## AuSbMo2O8 (space group P2)
HSE06@PBE results
calculated lowest direct bandgap: 2.043 eV

## MoS2 (space group R3m), lattice fixed to that of MoSe2
LDA results
calculated lowest direct bandgap: 1.413 eV

## calcite CaCO3 (space group R-3c)
PBE0 results
calculated lowest direct bandgap: 8.026 eV

## WMoSeTe3 (space group P3m1)
rev-vdW-DF2 results
calculated lowest direct bandgap: 0.654 eV

## W3MoTe8 (space group P-6m2)
r2SCAN+rVV10 results
calculated lowest direct bandgap: 0.969 eV

## cubic LaAlO3 (space group Pm-3m)
GW (G₀W₀@PBE) results
calculated lowest direct bandgap: 4.783 eV
experimental value: LaAlO3 (perovskite, R-3c): band gap 5.6 eV

## Ge11Si (space group Cm)
HSE results
calculated lowest direct bandgap: 0.859 eV

## SnSiO4 (space group Cmmm), (010) in-plane biaxial strain of +1.5%, no out-of-plane cell relaxation
HSE results
calculated lowest direct bandgap: 3.253 eV

## Ag3CuI4 (space group P-43m), (110) in-plane biaxial strain of +2.4%, no out-of-plane cell relaxation
HSE03 results
calculated lowest direct bandgap: 2.172 eV

## GaAl2PAs2 (space group P3m1), +0.75% uniaxial strain along [0001]
PBEsol+D3 results
calculated lowest direct bandgap: 1.430 eV

## sperrylite (PtAs2)
HSE06@PBE results
calculated lowest direct bandgap: 1.421 eV

## 2H-CuGaO2
PBE0+D4 results
calculated lowest direct bandgap: 4.497 eV
experimental value: CuGaO2 (Pna21): band gap 1.47 eV (powder, diffuse reflectance absorption edge)

## CdHgTe2 (space group P3m1), (0001)-plane biaxial strain: +0.5%
HSE results
calculated lowest direct bandgap: 0.342 eV

## CdZnW2O8 (space group P2)
HSE results
calculated lowest direct bandgap: 4.420 eV

## berlinite-type GaPO4, (0001) in-plane biaxial strain of +1.5%, no out-of-plane cell relaxation
HSE06@PBE results
calculated lowest direct bandgap: 6.366 eV
experimental value: unstrained GaPO4 (P3121): band gap 7.1 eV

## GaAl2As3 (space group Imm2), (001)-plane biaxial strain: +2%
HSE06@PBE results
calculated lowest direct bandgap: 1.841 eV

## WMo3S6Se2 (space group P-6m2), +2.25% uniaxial strain along [11-20], other dimensions held
GFN1-xTB (tight binding) results
calculated lowest direct bandgap: 0.377 eV

## Al2NCl, two-dimensional (2D) nanosheet, +0.75% in-plane biaxial strain
HSE06+D3(BJ) results
calculated lowest direct bandgap: 3.587 eV

## Y3TaO7 (space group C2221)
WC results
calculated lowest direct bandgap: 3.757 eV

## Bi4O4TeSe (space group Cmmm)
HSE results
calculated lowest direct bandgap: 1.601 eV

## ScZnAlO4 (space group R3m), +2% biaxial strain in the (0001) plane
HSE results
calculated lowest direct bandgap: 5.067 eV

## SnGeSi6 (space group Cm)
GLLB-SC results
calculated lowest direct bandgap: 0.965 eV

## zinc-blende AlN, under uniaxial strain of +0.75% in the [111] direction
GW (G₀W₀@PBE) results
calculated lowest direct bandgap: 5.508 eV
experimental value: AlN (F-43m): smallest direct gap 5.93 eV (film, spectroscopic ellipsometry)

## Nb2O5 (space group Pbam)
LDA results
calculated lowest direct bandgap: 2.478 eV
experimental value: Nb2O5 (orthorhombic, Pbam): band gap 3.5 eV

## Ga3AlN4 (space group P3m1), (0001)-plane biaxial strain: +1%
PBE+D3(BJ) results
calculated lowest direct bandgap: 2.332 eV
experimental value: Ga3AlN4 (alloy, P63mc): band gap 3.95 eV (film, 106 nm, 300 K, spectroscopic ellipsometry)

## 6H-SiC (space group P63mc), started as P63mc
LDA results
calculated lowest direct bandgap: 3.084 eV
experimental value: SiC (cubic, F-43m): smallest direct gap 6.0 eV (300 K)

## NaCl, lattice fixed to that of NaBr
HSE06+D3(BJ) results
calculated lowest direct bandgap: 5.764 eV
experimental value: unstrained NaCl (NaCl structure, Fm-3m): band gap 8.5 eV (approximate value)

## SnWO5 (space group I4mm)
HSE06@PBE results
calculated lowest direct bandgap: 4.197 eV

## ZrSn2PtSe8 (space group C2/m)
PBE0 results
calculated lowest direct bandgap: 1.400 eV

## Ga5N2As3 (space group C2), (100)-plane biaxial strain: -3%
r²SCAN results
calculated lowest direct bandgap: 0.895 eV

## ZnGeTi2O6 (space group R3), (0001)-plane biaxial strain: -2%
HSE03 results
calculated lowest direct bandgap: 2.387 eV

## SnGe6SeTe6 (space group Cm)
HSE06@PBE results
calculated lowest direct bandgap: 0.625 eV